r2SCAN predicts that the (11-20) surface of SrAl2As2 (space group P63/mmc) (8.0 Å film) has a calculated minimum vertical band gap of 0.817 eV. HISS predicts that the (11$\bar{2}$0) surface plane of trigonal Zn$_3$S$_2$Te (space group P3m1) (thickness t = 5.9 Å) has a calculated minimum vertical band gap of 3.329 eV. vdW-DF2 predicts that the (010) surface plane of monoclinic Ag$_2$HgSiSe$_3$Te (space group Cm) (thickness t = 12.5 Å) has a calculated minimum vertical band gap of 0.813 eV. HSE06 predicts that trigonal CsZnInCl$_6$ (space group P312) has a calculated minimum vertical band gap of 5.181 eV and a m$_h$* (harmonic average over directions) of 2.683 m_0. PBEsol predicts that the (110) surface plane of orthorhombic SrScCuTe$_3$ (space group Cmcm) (thickness t = 12.1 Å) has a calculated minimum vertical band gap of 0.792 eV. HSE06+D3(BJ) predicts that a sheet of ReMo₃TaS₁₀ (space group #8) (1 monolayer) has a calculated minimum vertical band gap of 1.335 eV. HSE06 gives the (11$\bar{2}$0) surface plane of trigonal GaAl$_3$P$_2$As$_2$ (space group P3m1) (thickness t = 7.9 Å) a calculated minimum vertical band gap of 2.406 eV. HSEsol predicts that triclinic H$_4$Al$_2$Si$_2$O$_9$ (space group P1) has a calculated minimum vertical band gap of 7.024 eV. HSE06@PBE predicts that a sheet of monoclinic Hg$_4$TeSO$_8$ (space group P2) (1 layer thick) has a calculated minimum vertical band gap of 3.849 eV. HSE12s gives monoclinic Hf$_2$ZrTiSe$_8$ (space group C2/m) a calculated minimum vertical band gap of 0.738 eV. HISS gives the (11$\bar{2}$0) surface plane of rhombohedral Na$_2$TiTeO$_6$ (space group R$\bar{3}$) (thickness t = 10.8 Å) a calculated minimum vertical band gap of 4.623 eV. HSE06 predicts that the (010) surface plane of monoclinic Y$_4$SnTe$_4$ (space group C2/m) (thickness t = 4.3 Å) has a calculated minimum vertical band gap of 0.892 eV. HSE06 predicts that MoTe2 (space group P-6m2) has a calculated minimum vertical band gap of 1.403 eV. In experiments on MoTe2 (P63/mmc), the smallest direct gap is 1.03 eV (room-temperature photoluminescence). PBEsol predicts that the (100) surface plane of tetragonal Mg$_2$HgZn$_2$Se$_5$ (space group I$\bar{4}$m2) (thickness t = 6.2 Å) has a calculated minimum vertical band gap of 1.411 eV. PBEsol gives the (11$\bar{2}$0) surface plane of trigonal Hg$_2$Zn$_2$SeTe$_3$ (space group P3m1) (thickness t = 10.9 Å) a calculated minimum vertical band gap of 0.854 eV. LDA gives the (010) surface plane of monoclinic Ga$_2$SSe$_2$ (space group Cm) (thickness t = 11.3 Å) a calculated minimum vertical band gap of 1.652 eV. HISS gives the (010) surface plane of monoclinic Cd$_2$Hg$_2$STe$_3$ (space group Cm) (thickness t = 4.5 Å) a calculated minimum vertical band gap of 2.597 eV. HSE06 gives the (11-20) surface of La2PdNiSb2 (space group P-6m2) (6.7 Å film) a calculated minimum vertical band gap of 0.624 eV. HSE12 predicts that the (10-10) surface of CsKNa2Te2 (space group P-3m1) (18.5 Å film) has a calculated minimum vertical band gap of 2.226 eV. GAM gives the (010) surface of Cs2Pb2STe2 (space group C2/m) (5.2 Å film) a calculated minimum vertical band gap of 1.547 eV. r2SCAN gives the (001) surface of PbPo (space group Fm-3m) (16.4 Å film) a calculated minimum vertical band gap of 0.694 eV. HSE06 predicts that the (100) surface of KP (space group P212121) (9.0 Å film) has a calculated minimum vertical band gap of 0.443 eV. HISS+SOC predicts that the (010) surface plane of orthorhombic CsNa$_2$H$_2$F (space group Immm) (thickness t = 9.2 Å) has a calculated minimum vertical band gap of 4.278 eV. HSE12 predicts that orthorhombic Ge$_3$Si (space group Pmc2$_1$) has a calculated minimum vertical band gap of 0.969 eV. r2SCAN gives the (010) surface plane of orthorhombic TlGeI$_3$ (space group Pnma) (thickness t = 6.5 Å) a calculated minimum vertical band gap of 2.265 eV. r2SCAN predicts that the (11$\bar{2}$0) surface plane of trigonal In$_2$Ga$_2$PSb$_3$ (space group P3m1) (thickness t = 6.5 Å) has a calculated minimum vertical band gap of 0.858 eV. GAM gives cubic Fr$_2$Se (space group Fm$\bar{3}$m) a calculated minimum vertical band gap of 1.264 eV. r²SCAN+rVV10 predicts that a sheet of Hf2ZrSn2S10 (space group Cm) (1 layer) has a calculated minimum vertical band gap of 1.637 eV. r2SCAN predicts that a (100) film of MgBiS$_2$Br (~13 Å thick, indexed on the ordered crystal's axes, outermost Bi replaced by In) has a calculated minimum vertical band gap of 2.134 eV. HSE06 predicts that Ag2GeSTe2 (space group Cmc21) has a calculated minimum vertical band gap of 0.952 eV. rev-vdW-DF2 gives the (001) surface plane of cubic CsBH$_4$ (space group F$\bar{4}$3m) (thickness t = 14.4 Å) a calculated minimum vertical band gap of 5.258 eV. WC predicts that the (010) surface plane of monoclinic Tl$_2$Se$_3$ (space group C2/c) (thickness t = 9.4 Å) has a calculated minimum vertical band gap of 0.754 eV.